First-principles data

* tetragonal FeW₂B₂ in P4/mbm: DFT (r2SCAN) magnetic moment 0.00 μB/atom
* cubic Zr₆Bi₆CaF₄₄ in F-43m: PBE0 magnetic moment 0.00 μB/atom
* MoB2 in P-6m2: DFT (r2SCAN) mean atomic volume 9.1 Å³/atom [expt.: MoB2 (P6/mmm): volume 8.36 Å³/atom (diffraction)]
* NaLuO2 in R3m: hybrid DFT (HSE06) calculated energy band gap 5.13 eV